{"formula": "BaBiCuTe3", "sg": "Cmcm", "xc": "r²SCAN", "median of the optical transition energies [eV]": 3.112}
{"formula": "tetragonal WHf₃O₈", "sg": "P-4m2", "xc": "TPSS", "electronic DOS in a window of about ±0.4 eV centered on the Fermi energy [states/eV per atom]": 0.314}
{"formula": "rhombohedral Cd₃Au₂Sc₂", "sg": "R-3m", "case": "under biaxial strain of -2.4% in the (0001) plane", "xc": "PET-MAD-S 1.6 (machine-learned potential)", "volume [Å³ per atom]": 20}
{"formula": "4H-SiC", "sg": "P63mc", "xc": "evGW@r2SCAN", "calculated direct band gap [eV]": 4.724, "measured": "SiC (3C, F-43m): smallest direct gap = 6.0 eV (298 K)"}
{"formula": "monoclinic ScBiSn₂Se₂S₃", "sg": "Cm", "case": "under biaxial strain of +2.4% in the (001) plane", "xc": "GLLB-SC", "CBM effective mass [m_e]": 0.25}
{"formula": "triclinic Al₂AgCuTe₄", "sg": "P1", "case": "under biaxial strain of +3% in the (001) plane", "xc": "HSE06", "calculated direct band gap [eV]": 0.715, "elastic strain energy [meV atom⁻¹]": 12.80, "average in-plane stress (σ_xx + σ_yy)/2 (tensile > 0) [GPa]": 2.318}
{"formula": "orthorhombic Cr₃WV₄N₄", "sg": "Amm2", "xc": "MACE-MPA-0 (machine-learned potential)", "lowest zone-center optical phonon frequency (negative if imaginary) [cm^-1]": 53.60}
{"formula": "rhombohedral SnGe₃O₆", "sg": "R3", "xc": "rev-vdW-DF2", "ΔE_f [eV/atom]": -1.6}
{"formula": "trigonal Hg₂Zn₂SSe₃", "sg": "P3m1", "xc": "PBEsol", "lowest zone-center optical phonon frequency (negative if imaginary) [cm^-1]": 23.71}
{"formula": "rhombohedral LaLi₂KCl₆", "sg": "R3", "xc": "sX-LDA", "calculated direct band gap [eV]": 6.160}
{"formula": "tetragonal K₂Ba₂SbBi", "sg": "P4mm", "xc": "PET-OMAD-S (machine-learned potential)", "volume [Å³ per atom]": 48}
{"formula": "MgGeAs2", "sg": "I-42d", "case": "at 0.5 GPa", "xc": "HSE06", "volume [Å³ per atom]": 24}
{"formula": "cubic Pd₃V", "sg": "Pm-3m", "xc": "AM05", "volume [Å³ per atom]": 14, "measured": "Pd3V (I4/mmm): volume = 14.34 Å³/atom (diffraction)"}
{"formula": "NiCoSi4", "sg": "R-3m", "xc": "r²SCAN", "volume [Å³ per atom]": 13}
{"formula": "orthorhombic TiMnAgS₄", "sg": "Imma", "case": "under biaxial strain of +3% in the (001) plane", "xc": "r²SCAN", "distance from manganese to the furthest atom in its first coordination sphere [angstrom]": 2.464, "strain perpendicular to the (001) plane [%]": -5.888}
{"formula": "tetragonal Co₈W₃Nb", "sg": "P-4m2", "xc": "SevenNet-l3i5 (machine-learned potential)", "incompressibility [GPa]": 280}